Computed values

LuPdPb(100) surface [F4̄3m, #216] by r²SCAN+rVV10 => surface formation energy 1.3 J/m2
Si: silicon with 1 Ge and 1 Sb added, and 3 Si removed, in charge state −1, structure f18c18 by our DFT code (PBEsol) => energy change from the start -1.20 eV
Ta₃Nb₂Sb₄ [Cm, #8] by GGA-PBE => mean atomic volume 21 Å³ per atom
ScAu₂ [I4/mmm, #139] by r²SCAN+rVV10 => ΔEf -0.9 eV per atom; vs measured: formation enthalpy = -250.2 kJ/mol (high-temperature direct synthesis calorimetry)
HfPt₂(101) surface [Pnma, #62] by r²SCAN => surface formation energy 1.9 J/m2
AuMo6S8 [R-3], compare: mixture by BEEF-vdW against the same mixture => BEEF-vdW energy relative to the mixture of competing phases 71 meV atom⁻¹
Cd₂Ga₂S₅ [C2, #5] by HSE06+D3 => ΔEf -0.8 eV per atom
2H-CuGaO2 [P63/mmc] by r²SCAN+rVV10 => crystal density 6.36 g/cm^3, energy relative to competing phases -12 meV atom⁻¹, cohesive energy of the solid 4.77 eV per atom; vs measured: CuGaO2 (R-3m): density = 6.034 g/cm³ (X-ray)
KCaBi₂O₆ [Pmc2₁, #26] by GGA-PBEsol => mean atomic volume 14 Å³ per atom
RaZnOTe [Cmcm, #63] by r²SCAN => mean atomic volume 25 Å³ per atom
Na₉(N₃)Cl₈ [C2/m, #12] by a fit to the RPA's screening (on r²SCAN's bands) => reciprocal screening length 1.26 Å⁻¹
SrIr₃B₂ [P6/mmm, #191] by PBEsol, Reuss's bound at 300 K => PBEsol Reuss bulk modulus KR at 300 K 228.1 GPa
+2% strained Au/Rh/Pt(111) by our DFT code (PBE) => d-band centre position Ed -3.54 eV, lowest second-layer exchange energy 0.64 eV, upward shift of OH from the scaling line 0.12 eV, ORR overpotential 0.688 V
cation-first AlSb/GaInPAs interface with GaInPAs under +0.9% strain by GGA-PBEsol => strain magnitude in the barrier 5.53 %
Sr₂FeH₆ [Fm3̄m, #225] by HSE => calculated energy band gap 3.7 eV
NaAg₂TaSe₄ [I4̄2m, #121] by HSE => calculated minimum direct band gap 2.93 eV
Cu₂ZrGeS₄ [C2/m, #12] by r²SCAN => ΔEf -0.8 eV per atom
LaOs₂P₂ [I4/mmm, #139] by GGA-PBE => calculated energy band gap 0.0 eV
Lu₃InC [Pm3̄m, #221] by r²SCAN => magnetic moment 0.0 Bohr magnetons per atom
Ge:Ga (N_Ga = 10^19 cm⁻³, T_growth = 600 °C) by VASP (PBEsol with hybrid band edges) (remark: in holes, at the solubility limit) => log10 of the doping limit in cm⁻³ 20.39
ZrCo₂Si₂ [I4/mmm, #139] by r²SCAN => mean atomic volume 13 Å³ per atom
Pt2SnSb [Pmmn] by r²SCAN => ΔEf -0.5 eV per atom
Cl–Si₂Ge₁–H film strained by −1.5% at a sheet hole density of 8 × 10¹² cm⁻² by VASP (PBE, rigid bands) => Stark shift of the band gap -93 meV
LiSc2Ru [Fm-3m], (110) surface by r²SCAN+rVV10 => surface formation energy 1.6 J/m2